According to r²SCAN, L12 Fe3Pt has a density of states within about 0.2 eV of the Fermi level of 0.954 states/eV per atom, a mean Fermi velocity of 3.276 10⁵ m/s, a spin polarisation near the Fermi level of -72.40 % and a largest spin moment on one atom of 2.962 μB. When it is measured, the ordered moment is 2.7 μB (for Fe).

At the PW91 level, rhombohedral magnesium silicon arsenide [No. 166] shows a density of states within about 0.2 eV of the Fermi level of 0.407 states/eV per atom and a mean Fermi velocity of 6.428 10⁵ m/s.

At the PBEsol level, tetragonal EuSnO2S [No. 123] (remark: doubtful) shows a density of states within about 0.2 eV of the Fermi level of 0.574 states/eV per atom and a spin polarisation near the Fermi level of 93.04 %.

At the LDA level, trigonal tantalum carbide [No. 156] shows a density of states within about 0.2 eV of the Fermi level of 0.468 states/eV per atom.

According to PBE, RuCoAl2 [P4/mmm] has a density of states within about 0.2 eV of the Fermi level of 0.551 states/eV per atom and a mean Fermi velocity of 3.941 10⁵ m/s.

According to PBE, tetragonal Hf2Au [No. 139] has a density of states within about 0.2 eV of the Fermi level of 0.366 states/eV per atom and a mean Fermi velocity of 4.837 10⁵ m/s.

At the PBEsol level, NbMoCN [P3m1] (+1% uniaxial strain along [0001]) shows a density of states within about 0.2 eV of the Fermi level of 0.372 states/eV per atom, a mean Fermi velocity of 3.352 10⁵ m/s, an energy relative to the unstrained cell of 1.652 meV/atom and a uniaxial stress, positive in tension of 5.592 GPa.

At the PBE level, orthorhombic HfTi3N2 [No. 38] ((010) plane strained biaxially by +0.5%) shows a density of states within about 0.2 eV of the Fermi level of 0.476 states/eV per atom.

According to PBE+rVV10L, MnP-type NiSi [Pnma] (at 10 GPa) has a density of states within about 0.2 eV of the Fermi level of 0.234 states/eV per atom.

At the PBEsol+SOC level, hexagonal Cu2PH [No. 187] (at a pressure of 6 GPa) shows a density of states within about 0.2 eV of the Fermi level of 0.342 states/eV per atom and a mean Fermi velocity of 6.703 10⁵ m/s.

According to r2SCAN+rVV10, monoclinic HfZrSiGe [No. 6] has a density of states within about 0.2 eV of the Fermi level of 0.291 states/eV per atom.

According to PBEsol, IrCuAl3 [P3m1] (on the lattice of CoCuAl3) has a density of states within about 0.2 eV of the Fermi level of 0.189 states/eV per atom, a Drude plasma energy (mean over directions) of 5.377 eV, a Drude plasma energy (in the basal plane) of 5.813 eV, a Drude plasma energy (along c) of 4.379 eV, a resistivity times mean free path, ρλ (mean over directions) of 15.57 10⁻¹⁶ Ω m² and a resistivity times mean free path, ρλ (in the basal plane) of 13.19 10⁻¹⁶ Ω m².